CdAs2 (I4122): calculated and measured properties

### Melting point
| source | value | notes |
|---|---|---|
| DFT-r2SCAN | 862.8 K | calculated |
| experiment | 621 °C, or 894 K | tetragonal |

### Band gap
| source | value | notes |
|---|---|---|
| mBJ | 0.92 eV | calculated |
| PBE+D3 | 0.31 eV | calculated |
| rSCAN | 0.60 eV | calculated |
| LAK | 0.92 eV | calculated |
| DFT-r2SCAN | 0.62 eV | calculated |
| PBEsol+SOC | 0.17 eV | calculated |
| DFT-HSE06 | 0.93 eV | calculated |
| GW (G0W0 from PBE) | 0.65 eV | calculated |
| HSE06@PBE | 0.86 eV | calculated |
| PBE0 | 1.72 eV | calculated |
| r²SCAN-L | 0.50 eV | calculated |
| DFT-PBE | 0.30 eV | calculated |
| GW (G0W0 from r²SCAN) | 0.82 eV | calculated |
| DFT-PBEsol | 0.26 eV | calculated |
| experiment | 1.0 eV | 298 K |
| experiment | 0.99 eV | 300 K, optical absorption |

### Electron mass
| source | value | notes |
|---|---|---|
| r²SCAN+D4 | 0.219 m_e | calculated |
| r²SCAN+rVV10 | 0.22 m_e | calculated |
| HLE17 | 0.115 m_e | calculated |
| experiment | 0.2 m_e | - |

### Static dielectric constant
| source | value | notes |
|---|---|---|
| DFT-r2SCAN | 17.7 | calculated |
| r²SCAN and r²SCAN+rVV10 | 17.7 | calculated |
| r²SCAN+rVV10 | 17.7 | calculated |
| experiment | 17 | in the basal plane, 295 K, far-infrared reflectivity |

### Density
| source | value | notes |
|---|---|---|
| HSE06+D3 | 6.08 g/cm³ | calculated |
| r²SCANh | 5.75 g/cm³ | calculated |
| DFT-r2SCAN | 5.709 g/cm³ | calculated |
| DFT-PBEsol | 5.886 g/cm³ | calculated |
| HSEsol | 5.94 g/cm³ | calculated |
| DFT-HSE06 | 5.694 g/cm³ | calculated |
| r²SCAN+rVV10 | 5.83 g/cm³ | calculated |
| r²SCAN+D4 | 5.81 g/cm³ | calculated |
| optB86b-vdW | 5.76 g/cm³ | calculated |
| experiment | 5.86 g/cm³ | 293 K |
| experiment | 5.8 g/cm³ | directly measured |
| experiment | 5.88 g/cm³ | tetragonal |

### Electron mobility at 300 K
| source | value | notes |
|---|---|---|
| PBEsol on HSE06 bands with spin–orbit coupling | 597.6 cm²/(V s) | calculated |
| experiment | 400 cm²/(V s) | tetragonal, along c, 300 K |

### Electronic dielectric constant
| source | value | notes |
|---|---|---|
| r²SCAN+D4 with independent particles and HSE06's gap | 12.15 | calculated |
| r²SCAN+rVV10 and r²SCAN | 12.46 | calculated |
| DFT-r2SCAN | 12.44 | calculated |
| r²SCAN+rVV10 shifted to the HSE06 gap | 12.2 | calculated |
| r²SCAN, on the structure from HSE06 | 12.32 | calculated |
| r²SCAN and r²SCAN+rVV10 | 12.5 | calculated |
| r²SCAN, on the structure from r²SCAN+rVV10 | 12.46 | calculated |
| experiment | 10 | high-frequency reflectivity |

### Lattice constant c
| source | value | notes |
|---|---|---|
| DFT-r2SCAN | 4.711 Å | calculated |
| DFT-HSE06 | 4.705 Å | calculated |
| DFT-PBEsol | 4.672 Å | calculated |
| experiment | 4.678 Å | tetragonal, 300 K |
| experiment | 4.67 Å | powder, X-ray diffraction |
| experiment | 4.68 Å | tetragonal |

### Formation energy
| source | value | notes |
|---|---|---|
| PET-MAD-S 1.6+D3(BJ) (machine-learned potential) | -0.127 eV/atom | calculated |
| DFT (LDA) | -0.03 eV/atom | calculated |
| DFT-HSE06 | -0.134 eV/atom | calculated |
| PET-OMAD-S (machine-learned potential) | -0.041 eV/atom | calculated |
| optB86b-vdW | -0.054 eV/atom | calculated |
| r²SCAN+D4 | -0.141 eV/atom | calculated |
| r²SCAN+rVV10 | -0.131 eV/atom | calculated |
| OFR2 | -0.106 eV/atom | calculated |
| r²SCANh | -0.161 eV/atom | calculated |
| SevenNet-0 (machine-learned potential) | -0.096 eV/atom | calculated |
| DFT-r2SCAN | -0.151 eV/atom | calculated |
| HSEsol | -0.13 eV/atom | calculated |
| DFT-PBEsol | -0.039 eV/atom | calculated |
| the RPA on formation and cohesion (on r²SCAN's orbitals) | -0.115 eV/atom | calculated |
| experiment | -18 kJ/mol, or -0.0622 eV/atom | formation enthalpy |
| experiment | -17.5 kJ/mol, or -0.0605 eV/atom | formation enthalpy, tetragonal, 298 K |
| experiment | -4.2 kcal/mol, or -0.0607 eV/atom | formation enthalpy, 298 K |

### Hole mobility at 300 K
| source | value | notes |
|---|---|---|
| PBEsol on HSE06 bands with spin–orbit coupling | 102.5 cm²/(V s) | calculated |
| experiment | 100 cm²/(V s) | 300 K |